First-principles data

[PBE+D3] Heusler InPd2Zr: a-axis lattice constant = 6.546 Å; vs measured: a = 6.536 Å (polycrystal, powder XRD)
[revTPSS] AlC3Ta4 (P6_3/mmc, hexagonal): a-axis lattice constant = 3.077 Å, unit-cell edge length c = 24.573 Å; vs measured: a = 3.08, c = 23.7 Å (MAX phase)
[LAK] rock-salt niobium carbide (Fm-3m, cubic): a-axis lattice constant = 4.510 Å; vs measured: a = 4.462 Å (cubic, X-ray diffraction)
[PBE+U] γ-nickel orthosilicate: a-axis lattice constant = 8.164 Å; vs measured: a = 8.045 Å (spinel)
[MS2] PtPb (P63/mmc): a-axis lattice constant = 4.281 Å, unit-cell edge length c = 5.459 Å; vs measured: a = 4.26 Å (NiAs type)
[HSE06] InLa4S9Sb (P4_12_12, tetragonal): a-axis lattice constant = 10.355 Å, unit-cell edge length c = 28.294 Å; vs measured: a = 10.273, c = 28.312 Å (293 K, diffraction)
[r²SCAN+D3] InNaSe2 (R-3m, rhombohedral): a-axis lattice constant = 3.973 Å, unit-cell edge length c = 20.643 Å; vs measured: a = 3.972, c = 20.89 Å (powder, X-ray diffraction)
[rVV10] monoclinic thallium gallium diselenide (remark: it relaxed far from the starting structure): a-axis lattice constant = 10.973 Å, b lattice parameter = 10.969 Å, unit-cell edge length c = 15.836 Å, lattice angle β = 102.97 °; vs measured: a = 10.772, b = 10.771, c = 15.636 Å (monoclinic layered, literature crystal structure, on the paper's own axes)